| Crystal | Symmetry | System | measured | Method | Calculated bandgap [eV] |
|---|---|---|---|---|---|
| tungsten(IV) sulfide | P6̄m2 | at 2 GPa | WS2 (P-6m2): optical gap = 2.02 eV (film, 1 layer, photoluminescence band centre) | HSE06+D3 | 1.56 |
| rock-salt GaTe | Fm-3m | - | GaTe (monoclinic, C2/m): band gap = 1.7 eV | GW (G0W0 from PBE) | 0.00 |
| UCo₄Sn | F4̄3m | [111] axis strained uniaxially by +0.5% | - | DFT (PBEsol) | 0.00 |
| ordered K₀.₆Na₀.₄Br | I4/mmm | - | - | hybrid DFT (HSE06) | 5.29 |
| Ga₄P₃F₃ | Cm | - | - | HSE06@PBE | 2.89 |
| Cs2Rb2HgSb2 | R-3m | on the lattice of Cs2K2HgSb2 | - | hybrid DFT (HSE06) | 1.30 |
| KNiO₆I | P312 | uniaxially strained by +2.4% along [0001], zero transverse strain | - | DFT (r2SCAN) | 1.69 |
| Mg2SnSiN4 | I-4 | -3% biaxial strain in the (001) plane | - | DSH | 4.25 |
| C₂ZnN₂ | I4̄2d | - | - | r²SCAN+D3(BJ) | 5.88 |
| C₆N₆S₃ | P2₁/m | - | - | HSE06+D3(BJ) | 1.69 |
| CdIn₄Se₇ | C2/c | - | - | evGW0@r²SCAN | 1.12 |
| Ba₂SnO₂S₂ | P2₁/m | - | - | hybrid DFT (HSE06) | 3.44 |